[r2SCAN] L10 AuCu (P4/mmm), +2% uniaxial strain along [100]: length of lattice vector c = 3.626 angstrom, D_calc = 14.88 g/cm^3, average nearest-neighbor distance = 2.701 angstrom, shortest Au nearest-neighbour distance = 2.701 angstrom, maximum first-shell Au–neighbour separation r_max = 2.864 angstrom, mean transverse strain ε_trans = -0.968 %; vs experiment: unstrained AuCu (tetra-auricupride, P4/mmm): density = 15.03 g/cm³; unstrained AuCu (P4/mmm): a = 2.8, c = 3.67 Å (X-ray diffraction)
[r2SCAN] zircon-type HfSiO4, (100) plane strained biaxially by -1%: length of lattice vector c = 5.912 angstrom, D_calc = 7.052 g/cm^3, average nearest-neighbor distance = 1.695 angstrom, shortest Si nearest-neighbour distance = 1.615 angstrom, maximum first-shell Si–neighbour separation r_max = 1.616 angstrom, lattice strain Δd/d_0 of the (100) planes = 0.508 %; vs experiment: unstrained HfSiO4 (hafnon (zircon type), I41/amd): a = 6.572, c = 5.963 Å (synthetic); unstrained HfSiO4 (hafnon, zircon type, I41/amd): density = 7 g/cm³
[r2SCAN] BaGeO3 (R-3), (11-20) plane strained biaxially by +1%: length of lattice vector c = 17.60 angstrom, D_calc = 5.980 g/cm^3, average nearest-neighbor distance = 2.040 angstrom, shortest Ba nearest-neighbour distance = 2.495 angstrom, maximum first-shell Ba–neighbour separation r_max = 2.501 angstrom, lattice strain Δd/d_0 of the (11-20) planes = -0.774 %; vs experiment: unstrained BaGeO3 (hexagonal): density = 4.73 g/cm³
[r2SCAN+D3(BJ)] AlSH (P1) (remark: doubtful): length of lattice vector c = 10.38 angstrom
[r2SCAN] Lu2RuNi3 (R-3m), -2.4% biaxial strain in the (10-10) plane: length of lattice vector c = 12.38 angstrom, D_calc = 11.85 g/cm^3, average nearest-neighbor distance = 2.599 angstrom, shortest Ru nearest-neighbour distance = 2.508 angstrom, maximum first-shell Ru–neighbour separation r_max = 2.518 angstrom, lattice strain Δd/d_0 of the (10-10) planes = 2.575 %
[r2SCAN] chalcopyrite ZnSnP2 (I-42d), +0.8% biaxial strain in the (100) plane: length of lattice vector c = 11.42 angstrom, D_calc = 4.482 g/cm^3, average nearest-neighbor distance = 2.422 angstrom, shortest Sn nearest-neighbour distance = 2.527 angstrom, maximum first-shell Sn–neighbour separation r_max = 2.528 angstrom, lattice strain Δd/d_0 of the (100) planes = -0.778 %; vs experiment: unstrained ZnSnP2 (chalcopyrite, I-42d): a = 5.652, c = 11.305 Å (298 K), density = 4.527 g/cm³ (X-ray)
[r2SCAN] Sn3Pb2Si3 (P3m1), (10-10) plane strained biaxially by -0.5%: length of lattice vector c = 14.45 angstrom, D_calc = 5.855 g/cm^3, average nearest-neighbor distance = 2.633 angstrom, shortest Sn nearest-neighbour distance = 2.594 angstrom, maximum first-shell Sn–neighbour separation r_max = 2.919 angstrom, lattice strain Δd/d_0 of the (10-10) planes = 0.265 %
[HSE06] Cd3Zn2S4Se (R3m), ε_[11-20] = -0.5%, uniaxial: length of lattice vector c = 50.35 angstrom, D_calc = 4.710 g/cm^3, average nearest-neighbor distance = 2.449 angstrom, shortest Zn nearest-neighbour distance = 2.339 angstrom, maximum first-shell Zn–neighbour separation r_max = 2.443 angstrom, mean transverse strain ε_trans = 0.157 %
[r2SCAN] Hf2CrIn (P4/mmm), ε_[100] = +1.6%, uniaxial: length of lattice vector c = 6.808 angstrom, D_calc = 11.41 g/cm^3, average nearest-neighbor distance = 2.854 angstrom, shortest Cr nearest-neighbour distance = 2.787 angstrom, maximum first-shell Cr–neighbour separation r_max = 2.787 angstrom, mean transverse strain ε_trans = -0.553 %
[r2SCAN] BaMnGe (P4/nmm), (100) plane strained biaxially by -1% (remark: doubtful: this method may have relaxed the cell to another structure than the given one): length of lattice vector c = 9.970 angstrom, D_calc = 4.659 g/cm^3; vs experiment: unstrained BaMnGe (P4/nmm): c = 7.893 Å (powder, neutron diffraction at low temperature)
[HSE06] RbScCdF6 (P312) (remark: doubtful: two programs disagree under PBEsol): length of lattice vector c = 5.894 angstrom
[r2SCAN] beta-cristobalite SiO2 (I-42d), (100) plane strained biaxially by +3%: length of lattice vector c = 7.545 angstrom, D_calc = 2.061 g/cm^3, average nearest-neighbor distance = 1.614 angstrom, shortest Si nearest-neighbour distance = 1.612 angstrom, maximum first-shell Si–neighbour separation r_max = 1.617 angstrom; vs experiment: unstrained SiO2 (phase not stated): density = 2.65 g/cm³ (crystalline); unstrained SiO2 (β-cristobalite, I-42d): a = 5.07, c = 7.17 Å
[r2SCAN] CaIr2SiGe (I4mm), (100) plane strained biaxially by +1%: length of lattice vector c = 10.27 angstrom, D_calc = 9.965 g/cm^3, average nearest-neighbor distance = 2.550 angstrom, shortest Si nearest-neighbour distance = 2.361 angstrom, maximum first-shell Si–neighbour separation r_max = 2.596 angstrom, lattice strain Δd/d_0 of the (100) planes = -0.625 %
[r2SCAN] NbZn2Ga (P4/mmm), ε_[100] = -1.5%, uniaxial: length of lattice vector c = 3.998 angstrom, D_calc = 8.192 g/cm^3, average nearest-neighbor distance = 2.728 angstrom, shortest Ga nearest-neighbour distance = 2.728 angstrom, maximum first-shell Ga–neighbour separation r_max = 2.791 angstrom, mean transverse strain ε_trans = 0.410 %
[r2SCAN] CsRbAuF6 (Cm), (010) plane strained biaxially by +3% (remark: doubtful: two programs disagree under PBEsol): length of lattice vector c = 5.064 angstrom, shortest Rb nearest-neighbour distance = 2.968 angstrom, maximum first-shell Rb–neighbour separation r_max = 3.253 angstrom
[r2SCAN+D3(BJ)] TiNBr (R-3m), -1% uniaxial strain along [11-20]: length of lattice vector c = 28.45 angstrom, D_calc = 4.908 g/cm^3, average nearest-neighbor distance = 2.249 angstrom, shortest Ti nearest-neighbour distance = 2.004 angstrom, maximum first-shell Ti–neighbour separation r_max = 2.018 angstrom, mean transverse strain ε_trans = 0.298 %
[r2SCAN+D3(BJ)] gray Se, (10-10) plane strained biaxially by -1%: length of lattice vector c = 4.971 angstrom, D_calc = 4.868 g/cm^3, average nearest-neighbor distance = 2.379 angstrom, shortest Se nearest-neighbour distance = 2.379 angstrom, maximum first-shell Se–neighbour separation r_max = 2.380 angstrom, lattice strain Δd/d_0 of the (10-10) planes = 1.742 %; vs experiment: unstrained Se (P3121): a = 4.366, c = 4.954 Å (powder, X-ray diffraction reference card); unstrained Se (hexagonal chains, P3121): density = 4.81 g/cm³ (298 K)
[r2SCAN] WN2 (P-6m2), (10-10) plane strained biaxially by -1.2%: length of lattice vector c = 3.846 angstrom, D_calc = 12.52 g/cm^3, average nearest-neighbor distance = 1.625 angstrom, shortest W nearest-neighbour distance = 2.070 angstrom, maximum first-shell W–neighbour separation r_max = 2.085 angstrom, lattice strain Δd/d_0 of the (10-10) planes = 0.802 %; vs experiment: unstrained WN2 (hexagonal): density = 7700 kg/m³
[r2SCAN] PbGe2F6 (C2/m) (remark: doubtful: two programs disagree under PBEsol): length of lattice vector c = 4.558 angstrom
[PBEsol] PbO2 (Pnnm), under an applied pressure of 1.5 GPa: length of lattice vector c = 3.408 angstrom, D_calc = 9.440 g/cm^3, maximum first-shell Pb–neighbour separation r_max = 2.176 angstrom, ΔV/V = -1.120 %; vs experiment: PbO2 (tetragonal, P42/mnm) at ambient pressure: density = 9375 kg/m³ (293 K)
[r2SCAN] AlCu (P6/mmm), -1.2% uniaxial strain along [1-100] (remark: doubtful: the k-mesh, or the interpolation on it, may be too coarse): length of lattice vector c = 4.144 angstrom
[r2SCAN] SrCaBr2 (R-3m), ε_[1-100] = +3%, uniaxial: length of lattice vector c = 29.04 angstrom, D_calc = 2.911 g/cm^3, average nearest-neighbor distance = 3.080 angstrom, shortest Br nearest-neighbour distance = 3.048 angstrom, maximum first-shell Br–neighbour separation r_max = 3.173 angstrom, mean transverse strain ε_trans = -0.689 %
[r2SCAN] W2N (P63/mmc), (10-10) plane strained biaxially by +4.5%: length of lattice vector c = 10.79 angstrom, D_calc = 16.70 g/cm^3, average nearest-neighbor distance = 2.189 angstrom, shortest N nearest-neighbour distance = 2.189 angstrom, maximum first-shell N–neighbour separation r_max = 2.233 angstrom, lattice strain Δd/d_0 of the (10-10) planes = -4.380 %; vs experiment: unstrained W2N (cubic, Fm-3m): density = 17.8 g/cm³ (298 K)
[r2SCAN] CrMn2Ni (P4/mmm), ε_[100] = -0.75%, uniaxial (remark: doubtful): length of lattice vector c = 5.823 angstrom, D_calc = 7.011 g/cm^3, average nearest-neighbor distance = 2.556 angstrom, shortest Ni nearest-neighbour distance = 2.541 angstrom, maximum first-shell Ni–neighbour separation r_max = 3.013 angstrom, mean transverse strain ε_trans = 0.296 %
[r2SCAN] VPd2Pt (P4/mmm), (100) plane strained biaxially by -2.4%: length of lattice vector c = 3.829 angstrom, D_calc = 13.30 g/cm^3, average nearest-neighbor distance = 2.686 angstrom, shortest V nearest-neighbour distance = 2.686 angstrom, maximum first-shell V–neighbour separation r_max = 2.758 angstrom, lattice strain Δd/d_0 of the (100) planes = 2.878 %
[HSE06] cristobalite-type AlPO4 (I-4), ε_[100] = +1.5%, uniaxial: length of lattice vector c = 7.370 angstrom, D_calc = 2.077 g/cm^3, mean transverse strain ε_trans = 0.109 %; vs experiment: unstrained AlPO4 (trigonal, P3121): density = 2.566 g/cm³ (293 K)
[r2SCAN] AgTlGeF6 (P312) (remark: doubtful): length of lattice vector c = 5.357 angstrom
[r2SCAN+rVV10] BN (P-6m2), ε_[1-100] = -4.5%, uniaxial (remark: doubtful): length of lattice vector c = 6.492 angstrom; vs experiment: unstrained BN (α-BN, graphite type, P-6m2): a = 2.504, c = 6.674 Å
[r2SCAN+D3(BJ)] hexagonal Sb2Te (P-3m1), +1.5% biaxial strain in the (10-10) plane: length of lattice vector c = 18.03 angstrom, D_calc = 6.364 g/cm^3, average nearest-neighbor distance = 2.972 angstrom, shortest Sb nearest-neighbour distance = 2.900 angstrom, maximum first-shell Sb–neighbour separation r_max = 3.176 angstrom, lattice strain Δd/d_0 of the (10-10) planes = -1.192 %; vs experiment: unstrained Sb2Te (P-3m1): a = 4.272, c = 17.633 Å
[PBEsol] CsKZrF6 (P312) (remark: doubtful): length of lattice vector c = 5.817 angstrom
[r2SCAN] MnFe2Zn4 (R-3m) (remark: doubtful: two programs disagree under PBEsol): length of lattice vector c = 18.67 angstrom
[r2SCAN] RhPdO2 (R-3m), ε_[11-20] = -1%, uniaxial: length of lattice vector c = 18.13 angstrom, D_calc = 8.356 g/cm^3, average nearest-neighbor distance = 2.005 angstrom, shortest O nearest-neighbour distance = 1.998 angstrom, maximum first-shell O–neighbour separation r_max = 2.028 angstrom, mean transverse strain ε_trans = 0.317 %; vs experiment: unstrained RhPdO2 (R-3m): a = 3.021, c = 18.083 Å (powder X-ray diffraction)